Simulation summary

With r²SCAN, we obtain for the Hf-Zr-In compound HfZr5In4 (P4/mmm) a volume per atom of 22.2 Å³ per atom. Calculations on Cs4CdF6 (cesium cadmium fluoride) (R-3c) with r²SCAN yield a volume per atom of 23.4 Å³ per atom. Calculations on C11H8N2S (P2_1) with r2SCAN+rVV10 yield a volume per atom of 10.1 Å³ per atom. Experiment gives it a volume of 10.68 Å³/atom (150 K, diffraction). With r²SCAN, we obtain for FeNi6Sb (iron nickel antimonide) (P-6m2) a volume per atom of 11.7 Å³ per atom. Calculations on KMgZnBr5 (C2/c) with r2SCAN+rVV10 yield a volume per atom of 29.6 Å³ per atom. With r2SCAN+rVV10, we obtain for GaZrBr5 (C2/c) a volume per atom of 36.6 Å³ per atom. Calculations on Ni7GaBi2As2 (nickel gallium bismuth arsenide) (I4/mmm) with r²SCAN yield a volume per atom of 15.8 Å³ per atom. With r²SCAN, we obtain for the La-Y-Co compound La2Y2Co (C2/m) a volume per atom of 30.9 Å³ per atom. With r2SCAN+rVV10, we obtain for LiCuIn2Te4 (lithium copper indium telluride) (I-4) a volume per atom of 31.1 Å³ per atom. With r²SCAN, we obtain for the Ca-Mg-In compound CaMg4In15 (P4/mmm) a volume per atom of 24.6 Å³ per atom. Calculations on Cs3RbMn2I8 (cesium rubidium manganese iodide) (P-3m1) with r2SCAN+U+rVV10 yield a volume per atom of 49.6 Å³ per atom. Calculations on Pt3B2 (R-3c) with r²SCAN yield a volume per atom of 12.3 Å³ per atom. With r²SCAN, we obtain for Ca5Zn (P4/mmm) a volume per atom of 36.6 Å³ per atom. With r2SCAN+rVV10, we obtain for AgSeH (Aem2) a volume per atom of 20.0 Å³ per atom. With r²SCAN, we obtain for Ba3Y2MoO9 (barium yttrium molybdenum oxide) (Immm) a volume per atom of 15.5 Å³ per atom. With r2SCAN+rVV10, we obtain for KPuSiSe4 (P-1) a volume per atom of 28.0 Å³ per atom.